Calculations on VCo3Se6 in R-3 with SevenNet-0 (machine-learned potential) (remark: without LO-TO splitting) yield a top zone-centre optical mode of 220 cm-1. With PET-OMat-S (machine-learned potential), we obtain for MoC (molybdenum monocarbide) in P6$_3$/mmc (lattice parameters set to MoN values) a bulk modulus B$_0$ of 397 GPa. Calculations on CaRhO$_6$Br in P312 with MS2 yield a V/N of 12.3 A^3/atom. With HSE06, we obtain for CoPtMn$_2$ in I$\bar{4}$m2 (remark: doubtful: it includes the strain energy of another functional's geometry) an E$_{form}$ of -0.32 eV atom⁻¹. With LDA, we obtain for C$_5$H$_4$N$_2$O$_2$ in P2$_1$/m (under 3 GPa pressure) a calculated bandgap energy of 2.49 eV. With BEEF-vdW, we obtain for C8H6N2O2S4 in P-1 (at 1.5 GPa) a directionally averaged hole effective mass (harmonic mean) of 0.651 mₑ. With HSE06, we obtain for TiZnIn$_2$ in P4/mmm a density of states N(E) averaged over approximately E$_F$ ± 0.2 eV of 0.271 states/eV per atom, a mean Fermi speed of 7.177 10⁵ m/s, a Voigt–Reuss–Hill shear modulus of 53.31 GPa, a VRH Young's modulus of 134.3 GPa, an elastic modulus C$_{11}$ of 170.4 GPa and an elastic modulus C$_{12}$ of 51.50 GPa. With vdW-DF-cx+U, we obtain for MnF$_3$ (manganic fluoride) in C2/c (magnetic moments in a 90° spiral) (remark: doubtful: it relaxed to a cell whose proportions differ from the given one's by over 8%) a net magnetization of 0.00 μB/atom. Calculations on YNi$_4$Si$_6$ in I$\bar{4}$2m (lattice parameters set to YRu$_4$Si$_6$ values) with vdW-DF-cx yield a density of states N(E) averaged over approximately E$_F$ ± 0.4 eV of 0.474 states/eV per atom. Calculations on BaBiCuTe$_3$ in Cmcm with MACE-MPA-0 (machine-learned potential) yield a V/N of 32.8 A^3/atom. With PBEsol, we obtain for EuS$_2$ in P2$_1$/c a density of states N(E) averaged over approximately E$_F$ ± 0.4 eV of 2.009 states/eV per atom, a spin polarization ratio near the Fermi energy of 91.49 % and a highest spin moment of any atom of 6.259 μB. With MACE-MPA-0+D3(BJ) (machine-learned potential), we obtain for YP5 in P21/m (+3% uniaxial strain along [100]) a V/N of 20.0 A^3/atom. Calculations on Ga$_3$AlN$_2$As$_2$ in Pm with HSE06 yield a density of states N(E) averaged over approximately E$_F$ ± 0.2 eV of 0.009 states/eV per atom. Calculations on Ti$_2$Al$_3$Pt$_3$ in R$\bar{3}$m with LDA (remark: doubtful: it includes the strain energy of another functional's geometry) yield an E$_{form}$ of -0.74 eV atom⁻¹. Calculations on H$_2$V$_2$O$_5$ in C2/m (ε$_{biax}$ = +2.4% in the (001) plane) with PBEsol yield a net magnetization of 0.22 μB/atom. Calculations on ZnCu$_7$ in Fm$\bar{3}$m with PBEsol yield a V/N of 11.7 A^3/atom. Calculations on SiCl$_3$ in R$\bar{3}$ (ε$_{biax}$ = -2.4% in the (0001) plane) with PET-MAD-S 1.6+D3(BJ) (machine-learned potential) yield a V/N of 27.4 A^3/atom. Calculations on NbNi$_2$CoAl$_2$ in Pmma with r2SCAN+rVV10 yield a density of states N(E) averaged over approximately E$_F$ ± 0.4 eV of 0.621 states/eV per atom. With PET-OMAD-S (machine-learned potential), we obtain for α-YPS (ε_[001] = +1%, uniaxial) a V/N of 11.9 A^3/atom. Experimentally, unstrained Y2Si2O7 (P-1) has a volume of 11.89 Å³/atom (diffraction). With SG4, we obtain for InAg2Sb in P21/m a density of states N(E) averaged over approximately E$_F$ ± 0.2 eV of 0.361 states/eV per atom. With MACE-MPA-0 (machine-learned potential), we obtain for Fe2Pd3Ni3 in Pmmm (-2% biaxial strain in the (001) plane) a V/N of 12.8 A^3/atom. Calculations on CoPt$_2$Cu$_5$ in I4/mmm with EAM (force field) yield a Voigt–Reuss–Hill shear modulus of 33.22 GPa, a VRH Young's modulus of 92.94 GPa, an elastic modulus C$_{11}$ of 252.1 GPa, an elastic modulus C$_{12}$ of 60.38 GPa, an elastic modulus C$_{13}$ of 152.4 GPa and an elastic modulus C$_{33}$ of 152.8 GPa. With r2SCAN+SOC, we obtain for C54 TiGe2 in Fddd (+0.5% biaxial strain in the (010) plane) a V/N of 16.0 A^3/atom. In experiments on unstrained TiGe2 (Fddd), the volume is 15.97 Å³/atom (diffraction). With r2SCAN+rVV10, we obtain for Nb$_5$Se$_2$ in I4/mmm (remark: doubtful: it includes the strain energy of another functional's geometry) an E$_{form}$ of -0.51 eV atom⁻¹.